DFT results

PBEsol predicts that C$_{4}$HfZr$_{3}$ in #221 (+2% [111] uniaxial strain, lateral dimensions fixed) has an electronic density of states near the Fermi level (within about 0.2 eV) of 0.135 states/eV per atom, a strain energy of 6.546 meV/atom and an axial stress under uniaxial loading (tensile positive) of 8.855 GPa.
LDA (VWN) predicts that HfW in Pm-3m (+0.8% biaxial strain in the (110) plane) has an electronic density of states near the Fermi level (within about 0.2 eV) of 1.550 states/eV per atom and an avg. Fermi velocity v$_{F}$ of 5.066 10⁵ m/s.
revTPSS gives As$_{3}$MoTaW in #156 an electronic density of states near the Fermi level (within about 0.2 eV) of 0.496 states/eV per atom.
r²SCAN predicts that InGe in I-4m2 has an electronic density of states near the Fermi level (within about 0.2 eV) of 0.464 states/eV per atom.
PBE predicts that CPb3 in P-4m2 (+1% biaxial strain in the (001) plane) has an electronic density of states near the Fermi level (within about 0.2 eV) of 0.550 states/eV per atom, an avg. Fermi velocity v$_{F}$ of 6.457 10⁵ m/s and an avg. in-plane stress (+ = tension) of 0.594 GPa.
LDA gives CoAgAl2 in P4/mmm (-3.6% biaxial strain in the (001) plane, other dimensions held) an electronic density of states near the Fermi level (within about 0.2 eV) of 0.514 states/eV per atom, a largest atomic spin magnetic moment of 0.000 Bohr magnetons, a strain energy of 39.70 meV/atom and an avg. in-plane stress (+ = tension) of -14.93 GPa.
r²SCAN predicts that GeSbScTe$_{4}$ in #160 (remark: doubtful) has an electronic density of states near the Fermi level (within about 0.2 eV) of 0.045 states/eV per atom.
PBEsol predicts that SnGe9 in Imm2 (+2.25% uniaxial strain along [100]) has an electronic density of states near the Fermi level (within about 0.2 eV) of 0.034 states/eV per atom, a strain energy of 3.684 meV/atom and an axial stress under uniaxial loading (tensile positive) of 2.215 GPa.
vdW-DF-cx gives hexagonal Si$_{2}$V an electronic density of states near the Fermi level (within about 0.2 eV) of 0.580 states/eV per atom and a relative energy vs. the P6422 polymorph of 0.00 meV/atom.
SCAN predicts that Cd$_{4}$SSe$_{3}$ in #123 (remark: doubtful) has an electronic density of states near the Fermi level (within about 0.2 eV) of 0.048 states/eV per atom.
AM05 predicts that Ba$_{2}$BiNbO$_{6}$ in #123 has an electronic density of states near the Fermi level (within about 0.2 eV) of 0.113 states/eV per atom.
WC gives L10 FeNi in #123 an electronic density of states near the Fermi level (within about 0.2 eV) of 0.602 states/eV per atom, an avg. Fermi velocity v$_{F}$ of 4.711 10⁵ m/s, a spin polarization P close to the Fermi level of -41.15 % and a largest atomic spin magnetic moment of 2.583 Bohr magnetons. Measurements on Fe0.5Ni0.5 (alloy, Fm-3m) find an ordered moment of 2.54 μB (single crystal, for Fe, 300 K, disordered, neutron scattering).
GFN1-xTB (tight binding) predicts that C$_{2}$Ge$_{2}$NbSi$_{3}$ in #38 (remark: doubtful: it relaxed to a cell whose proportions differ from the given one's by over 8%) has an electronic density of states near the Fermi level (within about 0.2 eV) of 1.010 states/eV per atom.
WC gives RuNiGe2 in P4/mmm (-1.5% biaxial strain in the (001) plane) an electronic density of states near the Fermi level (within about 0.2 eV) of 0.483 states/eV per atom.
r2SCAN+rVV10 gives Co$_{4}$Hf$_{5}$Ni in #123 an electronic density of states near the Fermi level (within about 0.2 eV) of 0.619 states/eV per atom, a spin polarization P close to the Fermi level of 13.72 % and a largest atomic spin magnetic moment of 1.327 Bohr magnetons.
r²SCAN predicts that body-centered cubic Ag has an electronic density of states near the Fermi level (within about 0.2 eV) of 0.271 states/eV per atom, an avg. Fermi velocity v$_{F}$ of 14.44 10⁵ m/s, an elastic tensor component C$_{11}$ of 95.81 GPa, an elastic tensor component C$_{12}$ of 105.1 GPa and an elastic tensor component C$_{44}$ of 58.04 GPa.
PBE+D3(BJ) gives AgIn in P4/mmm an electronic density of states near the Fermi level (within about 0.2 eV) of 0.336 states/eV per atom and an avg. Fermi velocity v$_{F}$ of 12.07 10⁵ m/s.
SCAN predicts that NaTiNBr in R3m (+3% biaxial strain in the (0001) plane, other dimensions held) (remark: doubtful) has an electronic density of states near the Fermi level (within about 0.2 eV) of 0.207 states/eV per atom and a spin polarization P close to the Fermi level of 99.76 %.
PBE gives monoclinic OTi in #12 ((001) biaxial strain, ε = -1%) (remark: doubtful: the average over energy may be far from the value at the Fermi level itself, and can even change the other way) an electronic density of states near the Fermi level (within about 0.2 eV) of 0.340 states/eV per atom.
r²SCAN predicts that S$_{4}$Ta$_{3}$ in #12 (+1% strain applied along the [100] axis) has an electronic density of states near the Fermi level (within about 0.2 eV) of 0.391 states/eV per atom.
LDA predicts that BFeNi in #69 ((010) biaxial strain, ε = -3%) has an electronic density of states near the Fermi level (within about 0.2 eV) of 0.781 states/eV per atom, a spin polarization P close to the Fermi level of -17.78 % and a largest atomic spin magnetic moment of 1.835 Bohr magnetons.
AM05 predicts that Co in Fm-3m has an electronic density of states near the Fermi level (within about 0.2 eV) of 1.140 states/eV per atom, an avg. Fermi velocity v$_{F}$ of 3.779 10⁵ m/s, a spin polarization P close to the Fermi level of -73.29 % and a largest atomic spin magnetic moment of 1.680 Bohr magnetons. In experiments on Co (cubic close-packed (fcc), nanocrystalline, Fm-3m), the ordered moment is 1.8 μB (film, 21.6 nm, for Co, 300 K, SQUID magnetometry).
PBE predicts that GeSiTiV in #25 ((001) biaxial strain, ε = +1.2%) has an electronic density of states near the Fermi level (within about 0.2 eV) of 0.635 states/eV per atom, a strain energy of 3.391 meV/atom and an avg. in-plane stress (+ = tension) of 3.203 GPa.
PBEsol gives In$_{2}$S$_{2}$Se in #9 (remark: doubtful) an electronic density of states near the Fermi level (within about 0.2 eV) of 0.009 states/eV per atom.